Comparing methods with experiment: volume

Th2Ga (I4/mcm). Calculations give 27.34 Å³/atom with r2SCAN+rVV10, 27.32 Å³/atom with PET-MAD-S 1.6 (machine-learned potential), 27.72 Å³/atom with r2SCAN, 27.39 Å³/atom with r2SCAN+D4, 26.48 Å³/atom with PBEsol, 27.76 Å³/atom with PBE and 27.68 Å³/atom with r2SCAN+SOC. In the lab it is 27.75 Å³/atom (diffraction).

trigonal Li2ZrF6. Calculations give 11.31 Å³/atom with B3LYP, 11.57 Å³/atom with PBE, 10.81 Å³/atom with HSEsol, 11.16 Å³/atom with PBE0, 10.32 Å³/atom with LDA, 11.17 Å³/atom with HSE06, 11.18 Å³/atom with WC and 10.95 Å³/atom with r2SCAN. Experiment gives 11.12 Å³/atom (diffraction) and 11.09 Å³/atom (diffraction).

barbosalite (Fe3(PO4)2(OH)2). Calculations give 10.53 Å³/atom with r2SCAN+U. In the lab it is 10.50 Å³/atom (110 K, diffraction).

MnCr2O4 (Fd-3m). Calculations give 10.54 Å³/atom with r2SCAN+rVV10, 10.78 Å³/atom with r2SCAN+U, 10.75 Å³/atom with PBE, 10.63 Å³/atom with r2SCAN, 11.35 Å³/atom with SevenNet-0 (machine-learned potential), 10.67 Å³/atom with HSE06, 10.69 Å³/atom with r2SCAN+U+rVV10 and 10.35 Å³/atom with PBEsol. Experiment gives 10.72 Å³/atom (diffraction).

La2MoO6 (I-42m). Calculations give 16.49 Å³/atom with HSE06, 16.79 Å³/atom with PBE, 16.48 Å³/atom with r2SCANh, 16.49 Å³/atom with PBE0, 16.2 Å³/atom with PBEsol, 16.22 Å³/atom with WC, 16.56 Å³/atom with r2SCAN and 16.89 Å³/atom with rMS-RPBEl. Experiment gives 14.85 Å³/atom (diffraction).

As4S3 (Pnma). Calculations give 24.31 Å³/atom with HSE06+D3. Experiment gives 26.08 Å³/atom (diffraction) and 26.28 Å³/atom (diffraction).

BaSb2S4 (P21/c). Calculations give 26.52 Å³/atom with r2SCAN+rVV10. Measurements give 26.58 Å³/atom (diffraction).

C18H14Br4N2O6 (P-1). Calculations give 11.18 Å³/atom with r2SCAN+rVV10. Measurements give 11.77 Å³/atom (293 K, diffraction).

As4S4 (C2/c). Calculations give 21.65 Å³/atom with LDA, 24.94 Å³/atom with r2SCAN+D3(BJ), 26.97 Å³/atom with HSE06+D3, 27.35 Å³/atom with r2SCAN, 24.84 Å³/atom with rev-vdW-DF2, 25.06 Å³/atom with r2SCAN+rVV10, 25.41 Å³/atom with r2SCAN+D4 and 24.61 Å³/atom with MACE-MPA-0+D3(BJ) (machine-learned potential). In the lab it is 25.21 Å³/atom (diffraction), 25.08 Å³/atom (diffraction) and 25.07 Å³/atom (diffraction).

CaGa2Al2 (I4/mmm). Calculations give 19.7 Å³/atom with r2SCAN and 20.22 Å³/atom with PBE. Experiment gives 20.16 Å³/atom (diffraction).

C6H6N4O4 (P-1). Calculations give 8.77 Å³/atom with r2SCAN+rVV10. Measurements give 9.46 Å³/atom (295 K, diffraction).

Ca2CO4 (Pnma). Calculations give 10.44 Å³/atom with r2SCAN and 10.49 Å³/atom with HSE06. Measurements give 9.22 Å³/atom (diffraction).